DFT results

- CdSe2Zn [R3m]: Stillinger-Weber (force field) volume 25 Å³ per atom
- AgLuSe2 [P2_12_12_1], -1.2% [100] uniaxial strain: PET-OMat-S (machine-learned potential) volume 24 Å³ per atom
- BaMgC2O6 [R-3m]: MACE-MPA-0 (machine-learned potential) volume 13 Å³ per atom; vs experiment: volume 12.21 Å³/atom (diffraction)
- B1 NZr: SevenNet-0 (machine-learned potential) volume 12 Å³ per atom; vs experiment: volume 11.99 Å³/atom (diffraction)
- Pb2HfZrO6 [I4/m]: SevenNet-0 (machine-learned potential) volume 14 Å³ per atom
- HfO4Zr [P-4m2], under biaxial strain of +4.5% in the (001) plane: PET-OMat-S+D3(BJ) (machine-learned potential) volume 12 Å³ per atom
- CdCsF2I [Pmmm], under biaxial strain of +0.5% in the (001) plane: DFT (PBE) volume 28 Å³ per atom
- O2PbSTi [P4/mmm]: DFT-LDA volume 15 Å³ per atom
- rock-salt PSc [Fm-3m]: MACE-MPA-0 (machine-learned potential) volume 19 Å³ per atom; vs experiment: volume 18.74 Å³/atom (diffraction)
- NbTa [P4/nmm], ordered P4/nmm structure with 75% unlike-atom pairs: DFT (PBE) volume 18 Å³ per atom
- Ni [Im-3m], at 4.5 GPa: SevenNet-0 (machine-learned potential) volume 11 Å³ per atom; vs experiment: Ni (Fm-3m) at ambient pressure: volume 10.94 Å³/atom (293 K, diffraction)
- As4Ga5Sb [Cm], -1.5% [010] uniaxial strain: GFN1-xTB (tight binding) volume 25 Å³ per atom
- CsCu3S2 [P-3m1], -3% [1-100] uniaxial strain: PET-MAD-S 1.6 (machine-learned potential) volume 27 Å³ per atom
- ZrNbCN [P4/mmm], -1% uniaxial strain along [001]: WC volume 11 Å³ per atom
- Gd2SiWO8 [I-4], at 8 GPa: SevenNet-0+D3(BJ) (machine-learned potential) volume 11 Å³ per atom
- SrTlMn2F7 [Imma]: PBE+U volume 16 Å³ per atom